Computed values

Q: What does PBEsol+DMFT at 600 K, paramagnetic give for LiNiN (space group Pmc21) (double counting: following, bands: pbesol, kelvin: 600)?
A: The paramagnetic DMFT band gap is 0.0 eV, the DMFT quasiparticle mass enhancement m*/m_b is 1.30, the electronic specific heat coefficient γ per formula unit from dynamical mean-field theory is 4.7 mJ/(mol K²), the DMFT long-time local moment along one axis in the paramagnetic state, maximum over sites is 0.11 μ_B and the largest instantaneous local magnetic moment along one axis from DMFT is 1.10 μ_B.

Q: What does DFT-r2SCAN give for tetragonal caesium perchlorate (space group #125)?
A: The mass per unit volume is 3.29 g/cc, the energy above the lowest-energy combination of other phases is 48 meV atom⁻¹ and the cohesive energy (E_coh) is 2.94 eV atom⁻¹.
Experimentally, CsClO4 (H0_2, Pnma) has a density of 3.327 g/cm³.

Task: estimate the r2SCAN+rVV10 result for orthorhombic AlNiBa2N3 (space group #29).
Answer: mass per unit volume 5.42 g/cc, energy above the lowest-energy combination of other phases 56 meV atom⁻¹ and cohesive energy (E_coh) 4.84 eV atom⁻¹

Task: estimate the r2SCAN+rVV10 result for trigonal Ni2Sb2Te5 (space group #143).
Answer: heat of formation -0.16 eV atom⁻¹

Q: What does DFT-r2SCAN give for rhombohedral V2MgS3 (space group #167)?
A: The heat of formation is -1.41 eV atom⁻¹.

Task: estimate the r2SCAN+rVV10 result for monoclinic AlSiNSeF2 (space group #14).
Answer: calculated energy band gap 2.18 eV

Task: estimate the DFT-r2SCAN result for monoclinic niobium diarsenide (space group #12).
Answer: cell volume per atom 18.2 Å³/atom
Measurements on it find a volume of 18.01 Å³/atom (295 K, diffraction).

Q: What does DFT-r2SCAN give for a (010) slab of monoclinic NbFeCaSrO6 (space group #9)?
A: The surface energy per unit area is 1.25 J m-2.